formula & space group & system & expt. & functional & remark & result \\
\hline
rhombohedral InGa2N3 & No. 146 & (0001) in-plane biaxial strain of +2.4%, no out-of-plane cell relaxation & - & PBE & - & average electron effective mass 0.06 m0 \\
Au2WS4 & P-42m & +3% uniaxial strain along [110] & - & PBE+D3(BJ) & - & mean atomic volume 24.2 A^3/atom \\
tetragonal Na2IBr & No. 123 & - & - & HSE06 & - & calculated energy band gap 4.92 eV \\
tetragonal GaAlP2 & No. 115 & (100) biaxial strain, ε = -0.8% & - & LDA & - & hole effective mass (harmonic mean over directions) 0.264 m0 \\
tetragonal Sc3Ga2N5 & No. 139 & (100) biaxial strain, ε = +1% & - & PBEsol & - & mean atomic volume 10.7 A^3/atom \\
tetragonal SnPbS2 & No. 123 & - & - & r2SCAN & - & mean atomic volume 25.6 A^3/atom \\
orthorhombic CuTaRuCo5 & No. 25 & - & - & MACE-MPA-0 (machine-learned potential) & - & ΔHf 0.02 eV/atom \\
tetragonal NiCuAl2 & No. 123 & lattice fixed to that of RuCuAl2 & - & SevenNet-0 (machine-learned potential) & without LO-TO splitting & highest optical phonon frequency at Γ 269 cm^-1 \\
Na2HCl & R-3m & -0.5% biaxial strain in the (10-10) plane & - & PBEsol+D3(BJ) & without LO-TO splitting & highest optical phonon frequency at Γ 710 cm^-1 \\
tetragonal PbAl2ZrO6 & No. 123 & - & - & PET-OMat-S+D3(BJ) (machine-learned potential) & - & mean atomic volume 10.2 A^3/atom \\
GeSe & Ibam & at 2 GPa & - & revTPSS & - & electronic DOS in a window of about ±0.4 eV centered on the Fermi energy 0.228 states/eV per atom \\
trigonal VSn4S9Se & No. 156 & - & - & PBE+D3(BJ) & - & lattice parameter a 3.609 Å; lattice parameter c 28.83 Å; calculated density 4.562 g cm⁻³; mean nearest-neighbour distance 2.545 Å; smallest first-neighbour distance of vanadium 2.402 Å; first-shell V bond distance (max.) 2.577 Å \\
TaNbP2 & Pmm2 & -2% uniaxial strain along [010] & - & MACE-MPA-0 (machine-learned potential) & - & mean atomic volume 15.4 A^3/atom \\
cuprite Cu2O & - & under uniaxial strain of +3% in the [111] direction & unstrained Cu2O (cuprite, Pn-3m): highest zone-centre phonon 605 cm⁻¹ (single crystal, infrared reflectance with Kramers-Kronig transformation) & PET-OMat-S (machine-learned potential) & without LO-TO splitting & highest optical phonon frequency at Γ 640 cm^-1 \\
rock-salt SnTe & - & - & volume 31.11 Å³/atom (diffraction) & r2SCAN & - & mean atomic volume 32.3 A^3/atom \\
tetragonal In5P3As2 & No. 119 & - & - & PBEsol+D3(BJ) & - & mean atomic volume 26.2 A^3/atom \\
FeCoNi2 & Pmm2 & -3% biaxial strain in the (001) plane & - & PBE & - & net magnetic moment μ 1.34 μB per atom \\
TaNi3 & I4/mmm & on the lattice of TaPd3 & - & LAK & - & calculated energy band gap 0.00 eV \\
tetragonal Ga3SbS4 & No. 139 & (001) biaxial strain, ε = -3% & - & r2SCAN & - & E_strain 17.34 meV atom⁻¹; ⟨σ∥⟩ (tension positive) -5.075 GPa \\
tetragonal TiWZn6 & No. 123 & - & - & PET-OMat-S (machine-learned potential) & - & bulk modulus B 116 GPa \\
rhombohedral Zr2MnCoSe2 & No. 160 & - & - & MACE-MPA-0 (machine-learned potential) & - & ΔHf -0.45 eV/atom \\
rhombohedral YAgOTe & No. 160 & - & - & SevenNet-0 (machine-learned potential) & - & lowest zone-centre optic mode frequency (negative when imaginary) 76.97 cm^-1 \\
Li2CO3 & C2/m & - & Li2CO3 (C2/c): optical gap 7.5 eV (roughly, between 7.1 and 7.6 eV by the onset's assumed shape, at 295 K, by reflection electron energy loss spectroscopy) & HSE06@PBE & - & calculated lowest direct band-gap energy E_dir 6.643 eV \\
monoclinic Li2CuO2 & No. 15 & - & - & SevenNet-0 (machine-learned potential) & - & Voigt–Reuss–Hill shear modulus 24.55 GPa; isotropic Young's modulus in the Voigt–Reuss–Hill (VRH) scheme 64.88 GPa; Γ-point frequency of the computational cell's topmost phonon branch 547.4 cm^-1; E − E(Immm ordering) 116.3 meV atom⁻¹ \\
hexagonal NbSeTe & No. 187 & - & - & vdW-DF2 & - & c33 33.39 GPa; c44 5.88 GPa \\
tetragonal Hf4ZrN5 & No. 139 & - & - & vdW-DF & - & mean atomic volume 12.2 A^3/atom \\
orthorhombic Ga2AlAs2Sb & No. 44 & - & - & r2SCAN & - & first-shell Sb bond distance (max.) 2.625 Å \\
cubic LaAlO3 & - & under uniaxial strain of +1.6% in the [111] direction & - & PW91 & - & E_strain 3.020 meV atom⁻¹; uniaxial stress σ (positive in tension) 5.546 GPa \\
Ge3SnS2Te2 & P4/mmm & at 2 GPa & - & r2SCAN & - & relative volume variation -3.179 % \\
MoReS2Se2 & - & two-dimensional structure, biaxial strain ε∥ = -0.75% & - & PBEsol & doubtful & work function 4.09 eV \\
tetragonal La3TiAl2O9 & No. 123 & - & - & AM05+U & - & electronic DOS in a window of about ±0.4 eV centered on the Fermi energy 0.155 states/eV per atom; spin polarisation near the Fermi level 62.67 %; largest on-site spin moment 0.698 μB \\
hexagonal ScTl3C3 & No. 194 & - & - & PET-OMat-S (machine-learned potential) & - & mean atomic volume 17.4 A^3/atom \\